DFT results

[rev-vdW-DF2] rock-salt PbTe (space group Fm-3m): bulk modulus = 41 GPa [measured: bulk modulus = 39.8 GPa]
[PBEsol] hexagonal ReB₂ (space group P6₃/mmc): bulk modulus = 356 GPa [measured: bulk modulus = 360 GPa (hexagonal ReB2, synchrotron powder XRD in diamond anvil cell)]